HSE06 gives the (001) surface of monoclinic Pt$_2$GaSi [P2$_1$/m] (thickness t = 6.2 Å) (remark: doubtful: it includes the strain energy of another functional's geometry) a surface energy γ of 1.35 J m-2. HSE06 gives C substituting for N (next to 3 Al and 3 In) in Sc2InAlN4 [R3m] (1 in 16) (remark: doubtful: a missing or small moment may come from starting with too little spin, or none) a computed maximum gap around the Fermi energy of 1.564 eV, a net μ$_{spin}$ per cell of 0.000 Bohr magnetons and a maximum local spin moment of 0.000 Bohr magnetons. PBEsol predicts that orthorhombic Ti$_2$ZnO [Cmcm] has a Debye temperature from elastic wave velocities of 532.0 K. r2SCAN predicts that B substituting for C in Ti3C2Si [P63/mmc] (1 in 16) has an a-axis length of 3.075 Å, a unit-cell edge length c of 17.69 Å, a ⟨d⟩ from the doped site to its 6 NNs of 2.177 Å and a change in average atomic volume of 0.590 %. r2SCAN gives the (110) surface of monoclinic CoCr$_2$Se$_4$ [C2/m] (thickness t = 6.8 Å) an average DOS within approximately ±0.2 eV of the Fermi level of 0.271 states/eV per atom, a spin polarization ratio near the Fermi energy of 88.95 % and a maximum local spin moment of 3.148 Bohr magnetons. HSE06 gives L21 MnFe$_2$Si (remark: doubtful: the run may have ended in a false, metastable or unconverged electronic or spin state) an average DOS within approximately ±0.4 eV of the Fermi level of 0.616 states/eV per atom, a spin polarization ratio near the Fermi energy of -50.44 % and a maximum local spin moment of 2.886 Bohr magnetons. PBEsol predicts that a neutral Zn vacancy (site 2 of 2) in Cd2ZnS3 [Cm] (36-atom cell, from the pure elements) (remark: doubtful) has an E$_{form}$ of 4.09 eV. PET-OMAD-S (machine-learned potential) predicts that Lu incorporated on the Sn sublattice (Lu$_\text{Sn}$) in Cu3Au-type Ni$_3$Sn (1 of 8 replaced) has a substitution energy E$_{sub}$ of 0.08 eV. N12 gives the (100) surface of TaNiGe [Pnma] (12.4 Å film) a vacuum work function of 4.55 eV. optB86b-vdW predicts that a neutral vacant Ti site (Va$_\text{Ti}$) (site 1 of 3) in monoclinic Ti$_3$SiO$_8$ [Pm] (pure-element reservoirs, 24-atom supercell) (remark: doubtful: it includes the strain energy of another functional's geometry) has an E$_{form}$ of 14.50 eV. SOGGA gives tetragonal LaIr$_2$Ge$_2$ [P4/nmm] a computed band gap of 0.00 eV. When LaIr2Ge2 (P4/nmm) is measured, the band gap is 0 eV (a metal, no gap). HISS gives BaSrBiCl [Cm] a volume per atom of 38.6 Å^3/atom. HSE06 gives a 2D form of rhombohedral Ca$_2$HgI$_4$ [R$\bar{3}$m] (2 monolayers) a computed band gap of 3.91 eV. HSE06 predicts that Mg incorporated on the Ag sublattice (Mg$_\text{Ag}$) in tetragonal HfPd$_6$Ag [P4/mmm] (1 of 4 replaced) has an average DOS within approximately ±0.4 eV of the Fermi level of 0.498 states/eV per atom. LDA gives the (001) surface of orthorhombic calcium metagermanate perovskite (thickness t = 7.9 Å) (remark: doubtful: it includes the strain energy of another functional's geometry) a surface energy γ of 1.50 J m-2. r2SCAN predicts that Mn3Ir3Co3Pb2Si [Imm2] has an enthalpy of formation of -0.14 eV atom⁻¹.